{"compound": "CoPt7", "space_group": "Fm-3m", "system": "(001) biaxial strain, ε = +2%", "method": "MS0", "remark": "doubtful", "density of electronic states g(E) within roughly 0.2 eV on either side of the Fermi level [states/eV per atom]": 1.391}
{"compound": "Nb7Ni", "space_group": "R-3m", "system": "+1% strain applied along the [11-20] axis", "method": "GFN1-xTB (tight binding)", "total energy per atom referenced to zero strain [meV/atom]": 0.578, "σ (uniaxial, tension positive) [GPa]": 0.794}
{"compound": "Ba2LiO2F", "space_group": "R-3m", "method": "SevenNet-0 (machine-learned potential)", "ΔEf [eV per atom]": -2.60}
{"compound": "BaTaNO2", "space_group": "P4/mmm", "method": "SevenNet-l3i5 (machine-learned potential)", "ΔEf [eV per atom]": -2.31}
{"compound": "Hg3Zn3SSe5", "space_group": "P3m1", "system": "(0001) biaxial strain, ε = +2.4%", "method": "MACE-MPA-0 (machine-learned potential)", "mean atomic volume [Å³ per atom]": 27.4}
{"compound": "niobium(II) sulfide", "space_group": "P-6m2", "method": "SCAN+rVV10", "mean atomic volume [Å³ per atom]": 15.4, "experimental value": "volume = 15.55 Å³/atom (diffraction)"}
{"compound": "Ga5As2Bi3", "space_group": "I-4m2", "method": "r²SCAN", "mean atomic volume [Å³ per atom]": 28.1}
{"compound": "Ba2AgSbO6", "space_group": "I4/m", "system": "-2.4% strain applied along the [001] axis", "method": "HSE06", "total energy per atom referenced to zero strain [meV/atom]": 2.386, "σ (uniaxial, tension positive) [GPa]": -2.220}
{"compound": "Zr2NbVO8F2", "space_group": "Cm", "method": "HSE06", "computed smallest valence-to-conduction band gap at the same k-point [eV]": 4.714}
{"compound": "FePtCu", "space_group": "Imm2", "system": "120° spiral magnetic order", "method": "WC", "net magnetization [μB per atom]": 0.00}
{"compound": "BiCrBr6", "space_group": "C2", "method": "rVV10", "remark": "without LO-TO splitting", "highest Γ-point phonon frequency [1/cm]": 247}
{"compound": "Na2CaHfTe4", "space_group": "P2/m", "system": "+2% biaxial strain in the (010) plane", "method": "HSE06", "lattice parameter a [Å]": 7.764, "lattice constant b [Å]": 4.265, "lattice parameter c [Å]": 8.017, "crystal density [g/cm³]": 5.092, "mean NN distance [Å]": 3.041, "smallest first-neighbour distance of hafnium [Å]": 2.907}
{"compound": "BaSrHgGe", "space_group": "P-43m", "method": "PBEsol", "remark": "doubtful", "total energy with respect to the F-43m-ordered phase [meV/atom]": 57.64}
{"compound": "Pd2Ge", "space_group": "P4/nmm", "system": "+2.4% biaxial strain in the (001) plane", "method": "PBEsol", "density of electronic states g(E) within roughly 0.2 eV on either side of the Fermi level [states/eV per atom]": 0.211, "total energy per atom referenced to zero strain [meV/atom]": 12.40, "average of the two in-plane principal stresses (tension taken as positive) [GPa]": 5.278}
{"compound": "Sr3Ta2TiO9", "space_group": "P-3m1", "system": "uniaxially strained by -2.4% along [11-20], zero transverse strain", "method": "HSE06", "density of electronic states g(E) within roughly 0.4 eV on either side of the Fermi level [states/eV per atom]": 0.188, "total energy per atom referenced to zero strain [meV/atom]": 7.518, "σ (uniaxial, tension positive) [GPa]": -8.175}
{"compound": "2H-YCuO2", "method": "r²SCAN", "median optical transition energy E_med [eV]": 6.785}